When a rock-salt CaTe(110) slab (film thickness 4.5 Å) is calculated with HSE06, the electron affinity is 2.26 eV. Measurements on CaTe (Fm-3m) find an electron affinity of 3.53 eV (temperature dependence of conductivity and thermionic emission).

We ran r2SCAN+rVV10 on neutral antisite platinum on the tin sublattice in Sn<sub>3</sub>PtS<sub>7</sub>Se (R3m) (24-atom host supercell, chemical potentials taken from the elemental phases) (remark: doubtful: it includes the strain energy of another functional's geometry) and found that its defect formation energy is 0.15 eV.

When the (010) surface of BaSrMg2 (Cm) (8.1 Å film) is calculated with GGA-PBE, the surface energy is 0.47 J/m2.

When a neutral vacant tungsten site in WMoSeTe<sub>3</sub> (P3m1) (cell size N<sub>atoms</sub> = 24) is calculated with rev-vdW-DF2, the mean outward shift of the defect site's first shell of neighbours is 0.004 Å and the largest shift of a host atom is 0.263 Å.